Calculated properties

Within SevenNet-l3i5 (machine-learned potential), Sn4Ge3Si5 (Cm) (+2% biaxial strain in the (100) plane) is found to have a volume of 27.9 Å³ per atom. As measured, PbTiO3 (P4mm) has a = 3.904, c = 4.151 Å (tetragonal). macedonite (PTO) was studied in PBEsol (remark: doubtful), where its lattice constant c equals 4.191 Å. Within PET-OMAD-S (machine-learned potential), HfWSi (Ima2) is found to have a lowest optical phonon at the zone centre (negative if imaginary) of 87.48 cm⁻¹. AgCuCl2 (P3m1) (-1.2% biaxial strain in the (0001) plane) was studied in GFN1-xTB (tight binding) (remark: without LO-TO splitting), where its top optical phonon equals 265 cm⁻¹. Within r2SCAN, LiNbO3-type magnesium metasilicate (-1.2% biaxial strain parallel to (0001)) is found to have a hole mass (harmonic mean over directions) of 1.737 m_e. Within PET-OMAD-S (machine-learned potential), the Hf-Cu-Ga compound Hf3Cu4Ga2 (P-62m) is found to have a bulk modulus of 131 GPa. Pb3C2Ge (P63mc) was studied in PET-OMat-S (machine-learned potential), where its energy of formation equals 1.15 eV per atom. MgMnB3O7 (Cmme) was studied in r2SCAN, where its largest spin moment on one atom equals 3.760 μB. strontium barium titanium oxide (SrBaTi2O6) (P4/mmm) (-1% biaxial strain parallel to (001)) was studied in PBEsol, where its mean electron mass equals 0.55 electron masses. Within PBE+D3(BJ), TaMoS4 (P-6m2) (-1.2% biaxial strain in the (0001) plane) is found to have a density of states within about 0.2 eV of the Fermi level of 0.387 states/eV per atom, an energy relative to the unstrained cell of 4.811 meV/atom and a mean in-plane stress, positive in tension of -3.386 GPa. wurtzite cadmium telluride (P63mc) (+2% biaxial strain parallel to (0001)) was studied in PBE, where its strain normal to the (0001) plane equals -1.403 %. Experiment gives unstrained SrTe (Fm-3m) a refractive index of 2.408 (at 589 nm). Within PBE, rock-salt strontium telluride (uniaxial strain ε = -1.2% along [001]) is found to have a lowest optical phonon at the zone centre (negative if imaginary) of 108.8 cm⁻¹, a mean electronic relative permittivity of 5.971, a long-wavelength refractive index (mean over directions) of 2.444 and a birefringence (extraordinary less ordinary index) of 0.009. strontium lead tin oxide (Sr2PbSnO6) (Fm-3m) was studied in MACE-MPA-0 (machine-learned potential) (remark: without LO-TO splitting), where its top optical phonon equals 746 cm⁻¹. indium gallium nitride (InGa5N6) (Cm) (-0.5% biaxial strain parallel to (001)) was studied in PBEsol, where its longest distance from N to its first shell of neighbours equals 2.115 Å and its strain normal to the (001) plane equals 0.409 %. Within PBEsol, GaAl3P2As2 (Pm) (uniaxial strain ε = +2.4% along [001]) is found to have a lattice constant a of 6.830 Å, a lattice constant b of 3.910 Å, a lattice constant c of 6.984 Å, a density of 3.444 g/cm³, a mean distance to the nearest neighbour of 2.403 Å and a shortest distance from P to its first shell of neighbours of 2.391 Å. Si3C (P3m1) (at 4.5 GPa) was studied in PBEsol, where its change in volume equals -4.561 %. zinc-blende SiGe (F-43m) was studied in PBEsol, where its computed smallest direct gap equals 1.639 eV. Experimentally, unstrained RuSi0.5Ge0.5 (alloy, P213) has a band gap of 0.2 eV (electrical transport). Within HSE06@PBE, Ru2GeSi (P21) (uniaxial strain ε = +0.8% along [001]) (remark: doubtful: the step to a band edge, which was taken from another method's bands, may not hold here) is found to have a computed smallest direct gap of 0.362 eV. Within PET-OMat-S (machine-learned potential), Pb2P2S7 (C2) (uniaxial strain ε = -1% along [001]) (remark: doubtful: it relaxed to a cell whose proportions differ from the given one's by over 8%) is found to have a volume of 27.7 Å³ per atom. 1H-CaAlSi (+1% biaxial strain parallel to (0001)) was studied in PBE, where its lowest optical phonon at the zone centre (negative if imaginary) equals 107.1 cm⁻¹. AlGa3B4N4P4 (P-6m2) (+1% biaxial strain in the (0001) plane) was studied in HSE06@PBE, where its computed smallest direct gap equals 0.851 eV. Pb5S3Te2 (I4/mmm) (+0.75% biaxial strain parallel to (110)) was studied in LDA, where its strain normal to the (110) plane equals -0.119 %. Hf2ZrCN2 (I4/mmm) was studied in PET-OMat-S (machine-learned potential), where its bulk modulus equals 241 GPa. Within PBE+D3(BJ), In (R-3m) is found to have a density of states within about 0.4 eV of the Fermi level of 0.432 states/eV per atom.